## Mn2P2S3Se3 (Cm), -1.5% biaxial strain in the (001) plane
rSCAN results
largest atomic spin magnetic moment: 4.227 Bohr magnetons
lab value: unstrained MnPS1.5Se1.5 (alloy, layered rhombohedral, MnPSe3 type, R-3): ordered moment = 4.37 μB (for Mn, 15 K, neutron magnetic PDF)

## rock-salt LiCl (Fm-3m), +3% biaxial strain in the (110) plane
DFT-PBEsol results
volume: 16.9 Å³/atom
lab value: unstrained LiCl (Fm-3m): volume = 17.00 Å³/atom (diffraction)

## Mo12Pt2AgAl (P2/m), -3% biaxial strain in the (010) plane
MACE-MPA-0 (machine-learned potential) results
volume: 15.2 Å³/atom

## WMo2ReS8 (P3m1, #156), +2.25% (0001) biaxial strain, out-of-plane dimension fixed
PBE+D3(BJ) results
calculated band gap E$_{g}$: 0.00 eV

## CuInBr$_{4}$ (No. 10)
HSE03 results
calculated band gap E$_{g}$: 1.51 eV

## HfCo (No. 221), using the TiCo cell parameters
DFT (r2SCAN) results
remark: doubtful
spin polarization ratio near the Fermi energy: 60.43 %

## Zn2HfGeO6 (R3)
SevenNet-l3i5 (machine-learned potential) results
B$_{0}$: 190 GPa

## OsPAs (Pmn21)
DFT-PBE results
volume: 16.2 Å³/atom

## Li$_{3}$SrAlTe$_{4}$ (No. 215)
PBE0 results
calculated band gap E$_{g}$: 2.92 eV

## ordered Mg$_{0.75}$Zn$_{0.25}$Se (No. 123)
optB88-vdW results
c$_{13}$: 34.58 GPa
c$_{33}$: 126.8 GPa
c$_{44}$: 42.21 GPa
polycrystalline Poisson's ratio ν (Hill average): 0.223
polycrystalline longitudinal sound velocity: 5.064 km s⁻¹
transverse acoustic velocity v$_{T}$ in polycrystalline form: 3.025 km s⁻¹

## ScInO$_{3}$ (No. 155)
MACE-MPA-0 (machine-learned potential) results
remark: without LO-TO splitting
highest-frequency Γ mode without LO–TO splitting: 590 cm-1

## AgFeGa$_{4}$Se$_{8}$ (No. 5)
PET-OMat-S (machine-learned potential) results
remark: without LO-TO splitting
highest-frequency Γ mode without LO–TO splitting: 257 cm-1

## MnFePtNi (No. 99), biaxially strained by -2.4% in the (110) plane, cell otherwise fixed
MACE-MPA-0 (machine-learned potential) results
E(ε) − E(0): 21.84 meV per atom
mean in-plane stress σ$_{∥}$ (positive = tensile): -11.48 GPa

## Pd4GeSi (P-6)
MACE-MPA-0 (machine-learned potential) results
volume: 15.0 Å³/atom

## K$_{2}$BiSbF$_{12}$ (No. 65), ε = +3% along [100], all other strain components zero
DFT-PBEsol results
average nearest-neighbor distance: 2.046 Å

## V$_{3}$RuCo$_{2}$Si$_{3}$ (No. 44), biaxially strained by +2.4% in the (001) plane, cell otherwise fixed
DFT-PBEsol results
average nearest-neighbor distance: 2.369 Å
shortest bond length from Ru to its first coordination sphere: 2.346 Å
maximum distance from Ru to its first-shell neighbors: 2.535 Å